* LaNbO4 in P2/c, #13: r²SCAN volume per atom 14 A^3/atom; vs experiment: LaNbO4 (C2/c): volume = 13.85 Å³/atom (diffraction)
* GaTe in R3m, #160, at 600 K: r2SCAN+rVV10 v_median of heat carriers along the axis of largest κ 1.6 km/s, median τ of heat-carrying phonons along the κ_max direction 21 ps
* monoclinic YO(OH), electrons as charge carriers: r2SCAN + SOC Seebeck coefficient S at T = 300 K and doping concentration 1e+18 cm⁻³ -408 μV/K, Seebeck coefficient S at T = 300 K and doping concentration 1e+19 cm⁻³ -217 μV/K, Seebeck coefficient S at T = 300 K and doping concentration 1e+20 cm⁻³ -69 μV/K, Seebeck coefficient S at T = 300 K and doping concentration 1e+21 cm⁻³ -51 μV/K
* Mn2CrSbO6 in P21/c, at 300 K: r2SCAN+U lattice thermal conductivity along the a axis within a single 100 nm grain 3.1 W/m·K, intragranular κ_lat along the b axis (grain size 100 nm) 3.0 W/m·K, intragrain lattice thermal conductivity along c for a grain size of 100 nm 3.0 W/m·K
* Ga3O3(PO4) in R3m, #160, at 300 K: r²SCAN cubic anharmonic force as a percentage of the harmonic force at classical thermal displacements 14, four-phonon scattering as a percentage of all scattering of heat-carrying phonons 26, wave-like tunneling share of κL in percent 5
* BaMg2Bi2 in P-3m1: r2SCAN+rVV10 Ba phonon band center 80 1/cm, Mg phonon band center 197 1/cm, Bi phonon band center 74 1/cm
* Bi3CuS5 in C2/m, #12, electrons as charge carriers: r2SCAN + SOC (remark: The undoped crystal's own electrons and holes change the coefficient by 10 μV/K or more up to 10¹⁹ per cm³ at 300 K, up to 10²⁰ at 600 K and up to 10²⁰ at 900 K, and the second set's often at heavier doping and lower temperature too. Those values hang on the gap, and on giving electrons and holes the same relaxation time. r2SCAN usually makes a gap too narrow. HSE06 gives these bands a gap of 0.38 eV) Seebeck coefficient S at T = 600 K and doping concentration 1e+18 cm⁻³ -13 μV/K, Seebeck coefficient S at T = 600 K and doping concentration 1e+19 cm⁻³ -38 μV/K, Seebeck coefficient S at T = 600 K and doping concentration 1e+20 cm⁻³ -118 μV/K, Seebeck coefficient S at T = 600 K and doping concentration 1e+21 cm⁻³ -44 μV/K
* rock-salt HfC in Fm-3m, #225: PBEsol + SOC phonon energy at which the cumulative resistivity at 77 K reaches 50% of its total 17 meV
* C5H9ErN2O8 in C2221, #20: r²SCAN NLO coefficient d_powder 0.25 pm/V, max. d_SHG (all polarizations parallel) 0.34 pm/V, Miller's delta 0.074 pm/V
* Ag2MgGeS4 in Pmn21, #31: r²SCAN avg. on-site spring constant k of Ag 47 N/m, avg. on-site spring constant k of Mg 99 N/m, avg. on-site spring constant k of Ge 250 N/m, avg. on-site spring constant k of S 138 N/m
* ordered Ge0.75Si0.25O2 in P3221, #154: r²SCAN linear thermal expansion coefficient αa at 300 K 11.1 ×10⁻⁶ K⁻¹, b-axis CTE at 300 K 11.1 ×10⁻⁶ K⁻¹, αc(300 K) 0.9 ×10⁻⁶ K⁻¹
* ZnGeSe2 in P3m1, #156: r2SCAN + SOC S_undoped(600 K) -388 μV/K, S_undoped(900 K) -266 μV/K